{"formula": "monoclinic IrSe2", "sg": "C2/m", "xc": "DFT-r2SCAN", "volume [Å³/atom]": 19.5, "measured": "IrSe2 (Pnma): volume = 19.35 Å³/atom (diffraction)"}
{"formula": "NaAlH3BP2O10", "sg": "C2/c", "xc": "DFT-r2SCAN", "electron density of states mass [m_e]": 0.50, "effective density of conduction states at 300 K [per cm³]": 9e+18, "distance to the next conduction band [eV]": 2.09, "hole mass [m_e]": 8.4, "hole density of states mass [m_e]": 12, "effective density of valence states at 300 K [per cm³]": 1.1e+21}
{"formula": "KBe2MoF8", "sg": "R-3", "xc": "r2SCAN+U", "calculated least direct gap [eV]": 5.32}
{"formula": "orthorhombic Cu3GaHf2", "sg": "Fmmm", "xc": "DFT-r2SCAN", "states at Fermi level with spin-orbit coupling [per eV per atom]": 0.70}
{"formula": "trigonal Ga6Ir2Rh", "sg": "P-3m1", "xc": "DFT-r2SCAN", "calculated band gap with spin-orbit coupling [eV]": 0.00}
{"formula": "hexagonal AsCTaTi", "sg": "P-6m2", "xc": "DFT-r2SCAN", "unscreened plasma energy of free electrons [eV]": 2.52, "least unscreened plasma energy over polarisations [eV]": 2.33, "lowest plasmon [eV]": 21.54, "sunlight absorbed by an opaque piece [%]": 45, "daylight through a 10 nm film [%]": 25, "width of hyperbolic range [eV]": 0.00}
{"formula": "tetragonal BaMg2Sn2", "sg": "P4/nmm", "xc": "DFT-r2SCAN", "field gradient Vzz (Ba) [×10²¹ V/m²]": 3.50, "field gradient's asymmetry (Ba)": 0.00, "quadrupole coupling size (Ba) [MHz]": 20.0, "highest NQR line (Ba) [MHz]": 9.98}
{"formula": "K2BiUO6", "sg": "P4/m", "xc": "DFT-r2SCAN", "calculated least direct gap [eV]": 1.18, "calculated band gap with spin-orbit coupling [eV]": 1.03}
{"formula": "monoclinic Ca2Ce3N6Pu", "sg": "C2/m", "xc": "DFT-r2SCAN", "electrons per atom (filled shells, Pu 5f)": 5.1, "band centre from the Fermi level (filled shells, Pu 5f) [eV]": -1.25, "electrons per atom (filled shells, N 2p)": 4.1, "band centre from the Fermi level (filled shells, N 2p) [eV]": -2.73}
{"formula": "tetragonal Mg4NiRh", "sg": "P4/mmm", "xc": "DFT-r2SCAN", "volume [Å³/atom]": 16.7}
{"formula": "trigonal CaGaHSn", "sg": "P3m1", "xc": "DFT-r2SCAN", "energy above hull [meV/atom]": 24, "cohesive energy [eV/atom]": 3.09, "density [g/cm³]": 4.70, "formation energy with spin-orbit coupling [eV/atom]": -0.465}
{"formula": "C6H6CoNO3P", "sg": "P-1", "xc": "r2SCAN+rVV10", "bulk modulus [GPa]": 20}
{"formula": "orthorhombic IrSiSr2", "sg": "Amm2", "xc": "DFT-r2SCAN", "mean Bader charge (Sr) [e]": 1.31, "mean Bader charge (Ir) [e]": -2.46, "mean Bader charge (Si) [e]": -0.16}
{"formula": "orthorhombic FeIr6Ti5", "sg": "Immm", "xc": "DFT-r2SCAN", "states at Fermi level with spin-orbit coupling [per eV per atom]": 0.47, "cohesive energy with spin-orbit coupling [eV/atom]": 6.37}
{"formula": "SrLaAuTe3", "sg": "Pnma", "xc": "r2SCAN+rVV10", "electron effective mass [m_e]": 0.77}
{"formula": "monoclinic Ag3O12P3Tl2", "sg": "C2/c", "xc": "r2SCAN shifted to the HSE06 gap", "refractive index at 589 nm (perpendicular to the ab plane)": 1.93, "refractive index at 589 nm (along b)": 1.93, "refractive index at 589 nm (along a)": 1.98}